DFT results

Task: estimate the HSE06 result for a two-dimensional structure of cadmium dibromide.
Answer: electron affinity 3.55 eV

Q: What does PBEsol give for Al3PAsSb (P3m1)?
A: The density is 3.550 g/cm³, the mean distance to the nearest neighbour is 2.450 Å, the lattice constant a is 4.076 Å, the lattice constant c is 10.03 Å and the mean distance from Al to its 4 nearest neighbours is 2.503 Å.

Experiment gives Si (Fd-3m) a volume of 20.02 Å³/atom (300 K, diffraction).
Q: What does Tersoff (force field) give for diamond cubic Si (Fd-3m)?
A: The volume is 20.0 Å³/atom.

Q: What does vdW-DF-cx give for SnPbSSe (P3m1) (m/n superlattice, m = 3, n = 3)?
A: The density of states within about 0.4 eV of the Fermi level is 0.094 states/eV per atom.

Q: What does LDA give for a two-dimensional structure of stannic sulfide (bilayer, one layer rotated by 180°, S directly above S)?
A: The electron affinity is 5.51 eV.

Q: What does PBE give for Sr2ZrTiO6 (P4/mmm) (1 + 1 superlattice)?
A: The hole mass (harmonic mean over directions) is 1.348 m_e.

Task: estimate the PBEsol result for ordered CdS0.5Se0.5 (P3m1).
Answer: hole mass (harmonic mean over directions) 0.217 m_e

Q: What does rev-vdW-DF2 give for a two-dimensional structure of iridium(IV) oxide?
A: The calculated band gap is 0.00 eV.

Q: What does PBEsol give for MnFeW2Si4 (Pmc21) (m/n superlattice, m = 2, n = 2)?
A: The density of states within about 0.4 eV of the Fermi level is 0.633 states/eV per atom, the spin polarisation near the Fermi level is -1.48 % and the largest spin moment on one atom is 1.111 μB.

Task: estimate the PET-MAD-S 1.6+D3(BJ) (machine-learned potential) result for ordered Mg0.5Zn0.5S0.75Te0.25 (Pmm2).
Answer: shear modulus (Hill average) 24.02 GPa, Young's modulus (Hill average) 63.66 GPa and highest zone-centre vibration of the computed cell 393.9 cm⁻¹

Q: What does PBEsol give for ordered NiPtGe0.5Si1.5 (Pm) (m/n superlattice, m = 1, n = 1)?
A: The energy of formation is -0.59 eV/atom.

Q: What does SevenNet-l3i5 (machine-learned potential) give for Co4NiPtCu2 (P2/m) (m/n superlattice, m = 1, n = 1)?
A: The energy of formation is 0.03 eV/atom.

Task: estimate the PBE result for ordered Hf0.5Ti0.5C (C2/m).
Answer: energy of formation -0.90 eV/atom

Task: estimate the PBE+D3(BJ) result for a two-dimensional structure of WSTe (bilayer, parallel stacking, S over W).
Answer: lattice constant a 3.327 Å, mean distance to the nearest neighbour 2.525 Å, height between the outermost atoms 9.840 Å and spacing of the two layers' centres 6.432 Å

Q: What does MACE-MPA-0 (machine-learned potential) give for MgCdSi2As2P2 (P-4) (2 + 2 superlattice)?
A: The shear modulus (Hill average) is 26.75 GPa, the Young's modulus (Hill average) is 71.52 GPa, the Poisson's ratio (Hill average) is 0.337, the longitudinal speed of sound in a polycrystal is 5.444 km/s, the transverse speed of sound in a polycrystal is 2.699 km/s and the elastic Debye temperature is 317.7 K.

Task: estimate the PET-OMat-S (machine-learned potential) result for PtRuNi2Si2Ge2 (P1) (m/n superlattice, m = 2, n = 2).
Answer: volume 14.2 Å³/atom

Task: estimate the SevenNet-l3i5 (machine-learned potential) result for Fe2Co3Pt3 (P-4m2).
Answer: energy of formation -0.14 eV/atom

Task: estimate the r2SCAN result for ZrSnS4 (P3m1).
Answer: hole mass (harmonic mean over directions) 0.813 m_e

Q: What does r²SCAN+rVV10 give for a two-dimensional structure of Bi2SSe2 (bilayer, 0° twist, Se atop Se)?
A: The ionization energy is 5.98 eV.

Q: What does PBEsol give for Ba4BiSb (P4/mmm) (m/n superlattice, m = 2, n = 2)?
A: The density of states within about 0.4 eV of the Fermi level is 0.741 states/eV per atom.

Task: estimate the PBEsol result for ScBN2 (P3m1) (remark: doubtful).
Answer: mean electron mass 0.95 m_e

Q: What does rev-vdW-DF2 give for a two-dimensional structure of Bi2SeTe2 (bilayer, parallel stacking, Te over Se)?
A: The calculated band gap is 0.51 eV.

Task: estimate the revPBE result for CoNiSi4 (P4/mmm) (remark: doubtful: it includes the strain energy of another functional's geometry).
Answer: energy of formation -0.40 eV/atom

Q: What does LDA give for tin monophosphide (P-3m1) (remark: doubtful: it includes the strain energy of another functional's geometry)?
A: The energy of formation is 0.02 eV/atom.

Measurements on GaP (F-43m) find a Vickers hardness of 940 kgf/mm² (sphalerite, 50 g load, square pyramid), a longitudinal speed of sound of 6.32 km/s (298 K), a transverse speed of sound of 3.75 km/s and a Debye temperature of 446 K (300 K).
Q: What does LDA give for zinc-blende GaP (F-43m)?
A: The Vickers hardness (empirical estimate) is 8.014 GPa, the longitudinal speed of sound in a polycrystal is 6.256 km/s, the transverse speed of sound in a polycrystal is 3.569 km/s and the elastic Debye temperature is 434.6 K.

Task: estimate the LDA result for a two-dimensional structure of B2CTe (bilayer, parallel stacking, B over Te) (remark: doubtful).
Answer: work function 3.19 eV

Task: estimate the PBE+D3(BJ) result for a two-dimensional structure of Ge2P2Te (bilayer, 0° twist, P atop P).
Answer: work function 4.91 eV

Q: What does PBE give for ordered Sc0.5In0.5N (P3m1) (m/n superlattice, m = 3, n = 3)?
A: The mean electron mass is 0.19 m_e.

Experiment gives CaMgSi (Pnma) a band gap of 0.26 eV (photoemission).
Q: What does PBE give for calcium magnesium silicide (Pnma)?
A: The calculated band gap is 0.00 eV.

Q: What does r2SCAN give for scandium(III) oxide (P-3m1)?
A: The mean electron mass is 0.91 m_e.

Q: What does PBE give for Al2Ga2PAs2Sb (Amm2) (1 + 1 superlattice) (remark: doubtful: the gap is so narrow that the bands may be inverted)?
A: The mean electron mass is 0.07 m_e.

Task: estimate the rev-vdW-DF2 result for a sheet of GaS (two layers, parallel, S over S).
Answer: calculated band gap 2.19 eV